Q: What does HSE12s give for C6H18Br2N2Pd in C2/m?
A: The theoretical band gap is 3.79 eV.

Task: estimate the GW (G₀W₀@HSE06) result for CTe₂ in P4₂/mnm, No. 136.
Answer: theoretical band gap 2.47 eV

Q: What does r2SCAN+rVV10 give for Ta₂MnS₂Se₄ in P3m1, No. 156 (NSP calculation)?
A: The theoretical band gap is 0.00 eV.

Task: estimate the rev-vdW-DF2 result for WTiMo2Te8 in Imm2 (+2.4% uniaxial strain along [010]).
Answer: theoretical band gap 0.00 eV

Q: What does LDA give for Pt₂NiSi₂ in P3m1, No. 156?
A: The theoretical band gap is 0.00 eV.

Q: What does GW (G₀W₀@PBEsol) give for RuSi in P4/nmm, No. 129?
A: The theoretical band gap is 0.00 eV.
Experimentally, RuSi (P213) has a band gap of 0.26 eV (electrical transport).

Q: What does r²SCAN give for CsRbCu₆Se₄ in Cm, No. 8?
A: The theoretical band gap is 0.44 eV.

Task: estimate the TM result for PdSe2 in Pa-3 (+2% uniaxial strain along [010]).
Answer: theoretical band gap 0.00 eV
As measured, unstrained PdSe2 (layered pentagonal, Pbca) has a band gap of 0.5 eV (optical transmission and reflection).

Task: estimate the r²SCAN result for CaPd₆Bi in Cmmm, No. 65.
Answer: theoretical band gap 0.00 eV

Task: estimate the DD-RSH-CAM result for C10H9N3 in P-1 (at 1 GPa).
Answer: theoretical band gap 5.00 eV

Q: What does mBEEF give for rutile NbO₂?
A: The theoretical band gap is 0.00 eV.
As measured, NbO2 (I41/a) has a band gap of 0.88 eV.

Task: estimate the PBEsol result for RuIrNi₃Al₅ in P4mm, No. 99 ((001) biaxial strain, ε = +2%).
Answer: theoretical band gap 0.00 eV

Task: estimate the r²SCAN result for In2Al3As4Sb in I-4m2.
Answer: theoretical band gap 1.10 eV

Task: estimate the HSE03 result for Zr₄GaSiC₂ in P-6m2, No. 187.
Answer: theoretical band gap 0.00 eV

Task: estimate the mBEEF result for C₁₈H₁₂N₂S₂ in C2, No. 5.
Answer: theoretical band gap 3.13 eV

Q: What does M05-2X give for SnPtSe₄ in C2/m, No. 12?
A: The theoretical band gap is 2.98 eV.

Task: estimate the HSE06+D3 result for C4H4N6O5 in P21/c.
Answer: theoretical band gap 2.44 eV
Experiment gives C4H4N6O5 (P21/c) an optical gap of 2.45 eV (295 K, optical absorption edge).

Task: estimate the MS-PBEl result for Ta₂WMo₅ in I4/mmm, No. 139.
Answer: theoretical band gap 0.00 eV

Q: What does HSE06 give for MgHg₄S₅ in P3m1, No. 156 (P3m1 chemical order, 20% hetero-pairs)?
A: The theoretical band gap is 0.76 eV.

Task: estimate the rMS-RPBEl result for SnGeSe3 in P-31m.
Answer: theoretical band gap 0.00 eV

Q: What does PBEsol give for Ge₃C₄ in C2/m, No. 12?
A: The theoretical band gap is 0.53 eV.

Task: estimate the SCAN0 result for Sr₃HfMn₂O₉ in P-3m1, No. 164.
Answer: theoretical band gap 4.20 eV

Task: estimate the r²SCAN result for chalcopyrite MgSiP₂ (uniaxially strained by -4.5% along [110]).
Answer: theoretical band gap 1.72 eV
In experiments on unstrained MgSiP2 (chalcopyrite, I-42d), the band gap is 2.03 eV (298 K, pseudodirect, E perpendicular to c, photoconductivity).

Q: What does LDA give for In2B2N3As in Imm2?
A: The theoretical band gap is 0.00 eV.